First-principles data

the AuCu4 (110) surface (I4/m, No. 87) (d_slab = 4.1 Å) was studied in DFT-HSE06, where its computed bandgap equals 0.00 eV.
Within HISS, the Rb2MnI6 (111) surface (Fm-3m, No. 225) (d_slab = 12.8 Å) is found to have a computed bandgap of 0.28 eV.
Within DFT (LDA), an isolated sheet of Ga4Se3S (Pmc21, No. 26) (N = 2 layers) is found to have a computed bandgap of 1.55 eV.
Within r2SCAN+SOC, InGeGaTe3 (Fmm2, No. 42) is found to have a computed bandgap of 0.00 eV.
Within DD-r2SCANH, Mg2ZnO3 (P2/m, No. 10) is found to have a computed bandgap of 5.83 eV.
Within HISS, ZrNH (F-43m, No. 216) is found to have a computed bandgap of 3.28 eV.
A (001) surface slab of CeTeCl (~8 Å thick, outermost Te replaced by S) was studied in DFT-PBEsol, where its computed bandgap equals 0.00 eV.
the Sr2OsH6 (110) surface (Fm-3m, No. 225) (d_slab = 10.7 Å) was studied in DFT-r2SCAN, where its computed bandgap equals 2.08 eV.
Within WC, the (11-20) surface of MgPb2S2Se (P3m1) (6.1 Å film) is found to have a computed bandgap of 0.78 eV.
Within DFT-HSE06, the Mg2Ru2Sn (100) surface (P4/mbm, No. 127) (d_slab = 13.2 Å) is found to have a computed bandgap of 0.00 eV.
SrB2C2 (I4/mcm) was studied in DFT-PBEsol, where its computed bandgap equals 0.30 eV.
Within WC, a sheet of Bi2O2ClBr (P4mm) (2 layers) is found to have a computed bandgap of 2.33 eV.
Within HISS, the Sr2ScZrO6 (010) surface (P21/c, No. 14) (d_slab = 8.7 Å) is found to have a computed bandgap of 0.00 eV.
Within HISS+SOC, the RhSbO4 (110) surface (I41md, No. 109) (d_slab = 11.6 Å) is found to have a computed bandgap of 3.29 eV.
Within WC, MoWO6 (P4mm) is found to have a computed bandgap of 0.18 eV.
Within HISS+SOC, the YbPb3 (111) surface (Pm-3m, No. 221) (d_slab = 5.6 Å) is found to have a computed bandgap of 0.00 eV. Experimentally, bulk YbPb3 (L1_2, Pm-3m) has a band gap of 0 eV (a metal, no gap).
Within HISS, UPTe (I4/mmm, No. 139) is found to have a computed bandgap of 0.00 eV.
Within DFT-HSE06, Cu2Ga4P2Se3S (C2, No. 5) is found to have a computed bandgap of 1.33 eV.
An isolated sheet of silicon monosulfide (Cmc21, No. 36) (1-layer slab) was studied in HISS, where its computed bandgap equals 1.37 eV.
Within r2SCAN+D3(BJ)-ATM+SOC, Ba5Sr2Au2 (P-3m1, No. 164) is found to have a computed bandgap of 0.00 eV.
the lanthanum yttrium oxide (10-11) surface (P6/mmm, No. 191) (d_slab = 12.1 Å) was studied in HSE12, where its computed bandgap equals 3.96 eV.
MoTe2 (P63mc) was studied in MS1, where its computed bandgap equals 0.99 eV. As measured, MoTe2 (2H) has a band gap of 1.0 eV (bulk, approximate value).
NiPdSe2 (Pnnm, No. 58) was studied in vdW-DF3-opt1, where its computed bandgap equals 0.00 eV.
Within DFT-HSE06, the (100) surface of Y5Bi4Se (I4/m) (4.8 Å film) is found to have a computed bandgap of 0.00 eV.
the C40 niobium digermanide (0001) surface (d_slab = 9.0 Å) was studied in HSE12, where its computed bandgap equals 0.00 eV. As measured, bulk NbGe2 (P6222) has a band gap of 0 eV (a metal, no gap).
Within DFT-HSE06, a (11-20) surface slab of PtAg3 (approximately 8 Å thick, {110} in cubic notation, with gold replacing the outermost silver) is found to have a computed bandgap of 0.00 eV.
The (110) surface of NbNi2Sn (Fm-3m) (8.7 Å film) was studied in HSE12s, where its computed bandgap equals 0.00 eV. Experiment gives bulk NbNi2Sn (Heusler, Fm-3m) a band gap of 0 eV (a metal, no gap).
Within DFT (LDA), the ScInN2 (100) surface (Pmma, No. 51) (d_slab = 11.3 Å) is found to have a computed bandgap of 0.00 eV.
NaHClBr (Cm, No. 8) was studied in DFT (LDA), where its computed bandgap equals 4.21 eV.
Within optPBE-vdW, Fe5Ir4 (I4/mmm, No. 139) is found to have a computed bandgap of 0.00 eV.
The (101) surface of SrCa2Au3 (P4/mmm) (10.3 Å film) was studied in r2SCAN+SOC, where its computed bandgap equals 0.00 eV.
Within DFT (LDA), the silver(II,III) oxide (010) surface (P21/c, No. 14) (d_slab = 13.8 Å) is found to have a computed bandgap of 0.00 eV.